First-principles data

* Li2O (P42/mnm): HSE06 hybrid DFT cell volume per atom 9.3 A^3/atom [experiment: Li2O (Fm-3m): volume 8.26 Å³/atom (diffraction)]
* ZnPdBaSb2 (Cmme), Bi-for-Sb substitution (4-fold site), 1 in 12: DFT (PBEsol) density of electronic states g(E) within roughly 0.4 eV on either side of the Fermi level 0.296 states/eV per atom
* YSc8 (I4/mmm), (110) surface, 13.8 Å film: WC density of electronic states g(E) within roughly 0.2 eV on either side of the Fermi level 2.298 states/eV per atom
* ZnZr3O (Cmcm), (1 1 0) facet, 12.9 Å film: BEEF-vdW calculated band gap Eg 0.00 eV
* alpha-SnO (P4/nmm), sheet, 3 layers: rev-vdW-DF2 cleavage energy Ecl 0.42 J m⁻²
* RuIrO4 (I41md): HSE06 hybrid DFT density of electronic states g(E) within roughly 0.4 eV on either side of the Fermi level 0.318 states/eV per atom, polycrystalline shear modulus in the Voigt-Reuss-Hill approximation 118.5 GPa, VRH Young's modulus 315.4 GPa, maximum phonon frequency at Γ (simulation cell) 769.1 1/cm, Poisson's ratio (Voigt–Reuss–Hill average) 0.331, isotropic aggregate VP 6.993 km/s
* VNb2O6 (P42/mnm), neutral O vacancy (site 1 of 2), 36-atom cell: r2SCAN meta-GGA (remark: not the ground state) density of electronic states g(E) within roughly 0.4 eV on either side of the Fermi level 0.304 states/eV per atom, spin polarisation in the vicinity of the Fermi level 60.03 %, cell spin magnetic moment 12 μ_B, largest local magnetic moment (spin contribution) 2.027 μ_B
* Zn4STe3 (Cm): SevenNet-l3i5 (machine-learned potential) ΔHf -0.53 eV atom⁻¹